Computed values

When hexagonal Cu2Fe3Ho (P6/mmm) is calculated with PET-OMat-S (machine-learned potential), the V/N is 14.4 Å³/atom.
When tetragonal Ga2CuPS2 (I-4m2) (+4.5% uniaxial strain along [001]) is calculated with HSE06, the V/N is 19.8 Å³/atom.
Experimentally, C8H6S2 (P21/c) has a volume of 11.96 Å³/atom (173 K, diffraction). When monoclinic C8H6S2 (P2_1/c) is calculated with r2SCAN+rVV10, the V/N is 11.4 Å³/atom.
When monoclinic ordered SnZnTe0.75Se1.25 (Cm) is calculated with r2SCAN+rVV10, the V/N is 28.4 Å³/atom.